With HSEsol, we obtain for orthorhombic GaAlBAs3 [Imm2] a conduction-band effective mass of 0.34 m_e. With HSE06+D3, we obtain for Se5S3 [P1] (at 4 GPa) a computed band gap Eg of 1.88 eV. With DFT-r2SCAN, we obtain for cubic intermetallic TiRu6Rh [Fm-3m] a calculated density of 11.43 g/cm³, a mean NN distance of 2.689 Å, an a of 7.606 Å and an average nearest-neighbor distance at the 12-coordinate Ru site of 2.689 Å. With DFT-r2SCAN, we obtain for hexagonal yttrium platinum boride (YPt3B2) [P6/mmm] a ρλ along the c-axis of 5.487 10⁻¹⁶ Ω m². Calculations on cubic yttrium aluminum fluoride (YAlF6) [Fm-3m] with PET-OMat-S (machine-learned potential) yield a minimum optical phonon frequency ω_min at the Γ point (imaginary modes negative) of 57.15 cm⁻¹. With DFT-PBEsol, we obtain for orthorhombic SiO2 [Ibam] (under biaxial strain of -3.6% in the (010) plane) (remark: without LO-TO splitting) a highest optical phonon frequency at Γ of 1216 cm⁻¹. In experiments on unstrained SiO2 (P42/mnm), the highest zone-centre phonon is 966.2 cm⁻¹ (Raman). Calculations on rhombohedral In2Ga2As3P [R3m] with DFT-HSE06 yield a V/N of 25.4 Å³/atom. With DFT-PBEsol, we obtain for monoclinic Pt2Ge2TeS [P2_1] (P = 10 GPa) a V/N of 17.6 Å³/atom. With PET-OMat-S (machine-learned potential), we obtain for rhombohedral cobalt palladium germanide (CoPdGe4) [R-3m] (under biaxial strain of -2% in the (0001) plane) (remark: without LO-TO splitting) a highest optical phonon frequency at Γ of 249 cm⁻¹. With MACE-MPA-0 (machine-learned potential), we obtain for orthorhombic intermetallic ZrFe3Co2 [Imm2] a formation enthalpy of -0.15 eV per atom. With r2SCAN+SOC, we obtain for tetragonal intermetallic FeIr2Mg3 [P4/mmm] (remark: not the ground state) a computed band gap Eg of 0.00 eV. Calculations on L11 PdPt with r2SCAN+D3(BJ)-ATM yield a basal-plane resistivity scaling figure of merit (ρ0λ) of 4.252 10⁻¹⁶ Ω m² and a ρλ along the c-axis of 5.027 10⁻¹⁶ Ω m². With TM, we obtain for orthorhombic palladium platinum sulfide (PdPt3S4) [Fmmm] a V/N of 18.4 Å³/atom. Calculations on SrCaSb [I4/mmm] with MACE-MPA-0+D3(BJ) (machine-learned potential) yield a Voigt–Reuss–Hill shear modulus of 25.46 GPa, a polycrystalline Young's modulus (Hill) of 61.58 GPa, an elastic constant C11 of 63.54 GPa, an elastic constant C12 of 21.24 GPa, an elastic constant C13 of 16.01 GPa and an elastic constant C33 of 85.80 GPa. Calculations on orthorhombic Zn3SeTe2 [Pmm2] with DFT-PBEsol yield a formation enthalpy of -0.47 eV per atom. With PET-OMat-S (machine-learned potential), we obtain for orthorhombic intermetallic Ta3NbW2Ag2 [Pmm2] (remark: without LO-TO splitting) a highest optical phonon frequency at Γ of 216 cm⁻¹. Calculations on cubic hafnium ruthenium nitride (HfRu3N4) [Pm-3m] with PBEsol+DMFT yield a maximum long-time d-shell magnetic moment in the paramagnetic phase of 0.474 μ_B, a largest unscreened (instantaneous) d-shell local moment of 1.485 μ_B and a quasiparticle mass renormalisation of 1.534. With DFT-r2SCAN, we obtain for BaSrZnAsSb [Pm] a V/N of 33.3 Å³/atom. Calculations on Nb8AsP7 [Cmm2] with r2SCAN+rVV10 yield a computed band gap Eg of 0.00 eV. Calculations on rhombohedral niobium sulfide (NbS2) [R-3m] ((0001) biaxial strain, ε∥ = -1.5%, ε⊥ = 0) with HSE06+D3(BJ) (remark: without LO-TO splitting) yield a highest optical phonon frequency at Γ of 447 cm⁻¹. In the lab, unstrained NbS2 (3-layer polytype, R3m) shows a highest zone-centre phonon of 450 cm⁻¹ (Raman spectroscopy). With DFT-PBEsol, we obtain for rhombohedral Ga5PAs3Sb [R3m] (remark: doubtful: two programs disagree under PBEsol) a phonon thermal conductivity along the c-axis at room temperature of 12.83 W/m-K. Calculations on tetragonal Sr4Sb2O [I4mm] with DFT-HSE06 yield a computed band gap Eg of 1.53 eV. Calculations on CdPt5P [P4/mmm] (on the lattice of MgPt5P) with DFT-HSE06 yield a DOS within ~0.2 eV of EF of 0.315 states/eV per atom. With SevenNet-0 (machine-learned potential), we obtain for A15 V3Ge [Pm-3n] (+1.2% [110] uniaxial strain) an elastic strain energy of 0.826 meV atom⁻¹ and a uniaxial normal stress (compression negative) of 1.642 GPa.